Simulation summary

According to r²SCANh, Ge11SiN16 in Pm has a computed bandgap of 3.79 eV.

At the r²SCAN+rVV10 level, CsAgSe₄ in No. 19 shows a computed bandgap of 1.46 eV. When it is measured, the band gap is 1.63 eV (optical diffuse reflectance).

According to DD-r²SCANH with spin-orbit coupling, Ba₃SiO₅ in No. 140 has a computed bandgap of 6.24 eV.

At the HSE level, NiGe(BO₃)₂ in No. 148 shows a computed bandgap of 5.72 eV.

At the HSE level, stannite-type Cu₂ZnSiTe₄ shows a computed bandgap of 1.03 eV. As measured, Cu2ZnSiTe4 (I-42m) has a band gap of 1.47 eV (stannite, 300 K, direct).

According to optB86b-vdW, 2H-TaSe₂ has a computed bandgap of 0.00 eV. Experimentally, it has a band gap of 0 eV (a metal, no gap).

At the r²SCAN+rVV10 level, La5In3Br in P63/mcm shows a computed bandgap of 0.00 eV.

At the r²SCANh level, Zr3GeO8 in I-42m shows a computed bandgap of 5.52 eV.

According to r²SCAN, FeCo2Ga3 in P4/mmm has a computed bandgap of 0.00 eV.

At the r²SCAN0 level, Cs24Pr7CrO24 in Cm (remark: 4f levels left out) shows a computed bandgap of 1.56 eV.

According to evGW0, Y₂HfO₅ in No. 63 has a computed bandgap of 6.56 eV.

At the HSE level, Ba₃SiO in No. 62 shows a computed bandgap of 0.60 eV. When Ba3SiO (Pnma) is measured, the band gap is 0.62 eV (orthorhombic inverse perovskite, ceramic, 300 K, diffuse reflectance).

According to r²SCAN, Th₃CoSi₂ in No. 62 has a computed bandgap of 0.00 eV.

According to HSE, LiCuTe in No. 129 has a computed bandgap of 2.03 eV.

At the HSE level, MgZn₂P₂ in No. 164 shows a computed bandgap of 1.26 eV.

According to r²SCAN, Zr₆NiBi₂ in No. 189 has a computed bandgap of 0.00 eV.